Within DFT (r2SCAN), trigonal Sn6STe5 (P-3m1, trigonal) (in the unit cell of Pb6STe5) is found to have a mean nearest-neighbour distance of 3.203 Å and a mean Sn-site bond distance (CN = 6) of 3.222 Å.
Within DFT (PBEsol), Sr2C3 (Pnnm) (remark: doubtful) is found to have a directional harmonic mean hole mass ⟨1/m_h*⟩⁻¹ of 1.508 m_0.
Within PET-OMat-S (machine-learned potential), Pb4Ge2SeTe5 (P3m1) is found to have a heat of formation of -0.31 eV/atom.
Within AM05, K2CaSnGeS4 (Cm) is found to have a mean atomic volume of 26.2 A^3/atom.
La2InGe (Fm-3m) was studied in DFT (PBEsol), where its softest optical mode frequency at q = 0 (negative if unstable) equals 110.0 cm⁻¹.
rhombohedral elemental manganese (R-3m, rhombohedral) (15 GPa) was studied in DFT (PBEsol), where its DOS within ~0.2 eV of E_F equals 1.311 states/eV per atom and its Fermi-surface average of v_F equals 3.114 10⁵ m/s.
Within DFT (r2SCAN), monoclinic ordered Ni4Sn0.5Ge0.5 (C2/m, monoclinic) (remark: doubtful) is found to have a DOS within ~0.2 eV of E_F of 0.943 states/eV per atom.
trigonal MnSnTaS6 (P3m1, trigonal) was studied in r2SCAN+rVV10, where its softest optical mode frequency at q = 0 (negative if unstable) equals 22.06 cm⁻¹.
monoclinic Sb3AlNAs3 (Cm, monoclinic) was studied in DFT (r2SCAN) (remark: doubtful: it relaxed to a cell whose proportions differ from the given one's by over 8%), where its mean atomic volume equals 26.0 A^3/atom.
hexagonal CsSrCO3F (P-6m2, hexagonal) ((11-20) biaxial strain, ε = -0.75%) was studied in DFT (r2SCAN), where its computed minimum direct band gap equals 4.924 eV.
rhombohedral InAl3NSb3 (R3m, rhombohedral) was studied in hybrid DFT (HSE06), where its heat of formation equals -0.09 eV/atom.
tetragonal MgZnSn2As4 (I-4, tetragonal) ((100) biaxial strain, ε = +1%) was studied in DFT (PBEsol), where its strain energy E_s equals 1.146 meV/atom and its average in-plane stress (tensile positive) equals 0.693 GPa.
rhombohedral HgBe3S3Se (R3m, rhombohedral) was studied in DFT (r2SCAN), where its computed E_gap equals 1.62 eV.
Hf3TaN4 (Pmm2) (+0.75% uniaxial strain along [100]) was studied in MACE-MPA-0 (machine-learned potential), where its strain energy E_s equals 0.830 meV/atom and its longitudinal stress in uniaxial tension (+) or compression (−) equals 3.087 GPa.
Within GFN1-xTB (tight binding), TiSi3C4 (Pmm2) (+0.5% biaxial strain in the (001) plane) is found to have a mean atomic volume of 11.4 A^3/atom.
thortveitite-type lutetium disilicate (4 GPa) was studied in DFT (r2SCAN) (remark: without LO-TO splitting), where its highest phonon wavenumber at q = 0 (without LO–TO splitting) equals 1125 cm⁻¹.
Within DFT-LDA, cubic MgScYAl (F-43m, cubic) is found to have a heat of formation of -0.30 eV/atom.
Within optB88-vdW, hexagonal Hf2GeN (P6_3/mmc, hexagonal) is found to have a mean atomic volume of 15.4 A^3/atom.
Within SCAN, C11b Cr2Al (I4/mmm) (-1% uniaxial strain along [100]) is found to have a mean atomic volume of 12.1 A^3/atom.
tetragonal Ba2As (I4/mmm, tetragonal) (under biaxial strain of +3% in the (100) plane, other dimensions fixed) was studied in hybrid DFT (HSE06), where its computed E_gap equals 0.00 eV.
tetragonal ordered Fe3Sn0.5Ge0.5 (P4/mmm, tetragonal) was studied in PBEsol+DMFT, where its largest screened d-shell local moment in the paramagnetic phase equals 2.004 μ_B and its largest instantaneous d-electron local moment equals 2.434 μ_B.
When unstrained BiCuOS0.5Se0.5 (alloy, P4/nmm) is measured, the band gap is 0.89 eV (infrared diffuse reflectance). Within mTASK, tetragonal Cu2Bi2O2SSe (P4mm, tetragonal) (uniaxial [001] strain of +2.4%, laterally clamped) is found to have a computed E_gap of 1.10 eV.
Within rMS-RPBEl, orthorhombic Co5As (Cmmm, orthorhombic) is found to have a net magnetization of 1.11 μB per atom.
Within DFT (r2SCAN), hexagonal CaPd3Au2 (P6/mmm, hexagonal) is found to have a crystal density of 11.01 g/cm^3, a mean nearest-neighbour distance of 2.780 Å, an a-axis lattice constant of 5.388 Å, a unit-cell parameter c of 4.520 Å and a mean Ca-site bond distance (CN = 18) of 3.381 Å.